crystal & symmetry & functional & remark & net magnetic moment μ [μB per atom] & observed \\
\hline
GaPdMn & P6$_3$/mmc & r²SCAN & - & 1.35 & - \\
VBi$_2$RbO$_6$ & Cc & r²SCAN+rVV10 & - & 0.00 & - \\
SnTiSi & P2$_1$ & r²SCAN & - & 0.00 & - \\
Mn$_4$Ti$_4$N & P4/mmm & r²SCAN & the magnetic order is undecided & 0.00 & - \\
Pt$_2$Ta & I4/mmm & r²SCAN & - & 0.00 & - \\
lanthanum nickel manganese oxide & P$\bar{1}$ & PBE0 & - & 0.17 & La2NiMnO6 (P21/c): saturation moment per atom = 0.439 μB (polycrystal, 5 K, magnetization up to 5 T) \\
AlCdSrF$_7$ & Pbca & r²SCAN+rVV10 & - & 0.00 & - \\
PdFe$_5$ & P4/mmm & r²SCAN & the magnetic order is undecided & 2.32 & - \\
AuPtMg$_2$ & Fm$\bar{3}$m & r²SCAN & - & 0.00 & - \\
SnCuTi$_2$ & Pmmn & r²SCAN & - & 0.00 & - \\
Mg3ScAlN4 & R-3m & r²SCAN & - & 0.00 & - \\
AlTi$_3$P$_4$ & P$\bar{6}$m2 & r²SCAN+rVV10 & - & 0.00 & - \\
NiW2O7 & C2/m & r²SCAN+U+rVV10 & - & 0.00 & - \\
WScAs$_3$ & P$\bar{1}$ & r²SCAN+rVV10 & - & 0.00 & - \\
ScNiSe & Immm & r²SCAN+rVV10 & the magnetic order is undecided & 0.08 & - \\
ZnCuBaGe$_2$ & I$\bar{4}$m2 & r²SCAN+rVV10 & - & 0.00 & - \\
RhRuAs$_2$ & Pmn2$_1$ & PBEsol & - & 0.00 & - \\
Ta4Si & Pbcm & r²SCAN & - & 0.00 & - \\
ScSb3S6 & P4/mmm & r²SCAN+rVV10 & - & 0.00 & - \\
AlSi4C4N & P3m1 & r²SCAN & - & 0.00 & - \\
VCd$_2$Cs$_3$Se$_6$ & C2/c & r²SCAN & - & 0.00 & - \\
CBi2 & P-3 & r²SCAN+rVV10 & - & 0.00 & - \\
InZrTaN4 & P4122 & r²SCAN & - & 0.00 & - \\
Zr2Te3F2 & C2/m & r²SCAN+rVV10 & - & 0.00 & - \\
GaFeCu$_2$Te$_4$ & I$\bar{4}$2m & r²SCAN+rVV10 & - & 0.00 & - \\
Mo$_4$Be$_3$ZnN$_8$ & Pm & PBEsol & - & 0.00 & - \\
Co$_2$MnTa & Fm$\bar{3}$m & r²SCAN & - & 1.50 & - \\
CaCu2O3 & C2/c & r²SCAN+U & - & 0.00 & - \\
AlCuNd$_2$O$_6$ & P2$_1$/c & r²SCAN & 4f moments left out & 0.00 & - \\
ZnBe2Te3 & Cmc21 & r²SCAN+rVV10 & - & 0.00 & - \\
Fe9Ni2Ir5 & P4/mmm & r²SCAN & - & 2.14 & - \\
ordered Hf$_{0.5}$Zr$_{0.5}$SnO$_3$ & P2$_1$/m & r²SCAN+rVV10 & - & 0.00 & - \\